Q: What does PET-OMat-S (machine-learned potential) give for VHf3O8 (Cmmm, no. 65)?
A: The incompressibility is 256 GPa.

Q: What does PBE+D3(BJ) give for InS (Fm-3m, no. 225)?
A: The incompressibility is 64 GPa.

Q: What does PET-OMat-S (machine-learned potential) give for Mg10LiPb (P-62m)?
A: The incompressibility is 32 GPa.

Task: estimate the PET-OMAD-S (machine-learned potential) result for NbP (P-6m2, no. 187).
Answer: incompressibility 176 GPa
Measurements on NbP (I41md) find a bulk modulus of 207 GPa (synchrotron XRD in a diamond anvil cell).

Task: estimate the rev-vdW-DF2 result for CdAl2SnO6 (P-3m1).
Answer: incompressibility 92 GPa

Task: estimate the GGA-PBE result for ordered Hf0.5Zr0.5GeO4 (Pmmm, no. 47).
Answer: incompressibility 192 GPa

Task: estimate the PBEsol+D3(BJ) result for GaAs (P6_3mc, no. 186) (on the lattice of InAs).
Answer: incompressibility 25 GPa
In experiments on unstrained GaAs (zincblende, F-43m), the bulk modulus is 74.8 GPa.

Q: What does PET-OMat-S (machine-learned potential) give for Ru2TaTi (P4/mmm, no. 123)?
A: The incompressibility is 225 GPa.

Q: What does PET-OMat-S (machine-learned potential) give for Al2CuTi (R3m, no. 160)?
A: The incompressibility is 101 GPa.

Q: What does SevenNet-0 (machine-learned potential) give for NiPtCo2Si4 (Pm, no. 6)?
A: The incompressibility is 175 GPa.

Task: estimate the MACE-MPA-0 (machine-learned potential) result for ZrS2 (Fm-3m).
Answer: incompressibility 102 GPa
In the lab, ZrS2 (P-3m1) shows a bulk modulus of 32.7 GPa (powder, synchrotron XRD without pressure medium).

Task: estimate the r²SCAN+D3(BJ)-ATM result for GaS (P6_3/mmc, no. 194).
Answer: incompressibility 75 GPa

Task: estimate the GGA-PBEsol result for GeSb (Fm-3m) (on the lattice of SnSb).
Answer: incompressibility 27 GPa

Q: What does MACE-MPA-0 (machine-learned potential) give for Ni4Co3Fe3 (P4mm, no. 99)?
A: The incompressibility is 192 GPa.

Task: estimate the PET-OMat-S (machine-learned potential) result for Co2PCl (P3m1, no. 156).
Answer: incompressibility 81 GPa

Task: estimate the PET-MAD-S 1.6 (machine-learned potential) result for Al3Ta3C5 (P6_3/mmc, no. 194).
Answer: incompressibility 206 GPa

Task: estimate the PET-OMat-S (machine-learned potential) result for ZrHfPb2 (Pmma).
Answer: incompressibility 83 GPa

Q: What does PET-MAD-S 1.6 (machine-learned potential) give for LiY6Ca (P-6m2, no. 187)?
A: The incompressibility is 31 GPa.

Q: What does PET-OMat-S (machine-learned potential) give for CuPdCoFe (Pmmm, no. 47)?
A: The incompressibility is 161 GPa.

Q: What does SevenNet-l3i5 (machine-learned potential) give for Nb2HfC3 (C2/m, no. 12)?
A: The incompressibility is 276 GPa.

Q: What does GGA-PBE give for zinc-blende InSb (F-43m)?
A: The incompressibility is 37 GPa.
Measurements on it find a bulk modulus of 47 GPa (zincblende).

Q: What does GGA-PBEsol give for ordered Ti3In0.5Al0.5C (P4/mmm, no. 123)?
A: The incompressibility is 161 GPa.

Task: estimate the CHGNet 0.3.0 (machine-learned potential) result for Al2CuO4 (Fd-3m, no. 227).
Answer: incompressibility 187 GPa

Task: estimate the Stillinger-Weber (force field) result for Hg6S5Se (P-4m2, no. 115) (on the lattice of Cd6S5Se).
Answer: incompressibility 68 GPa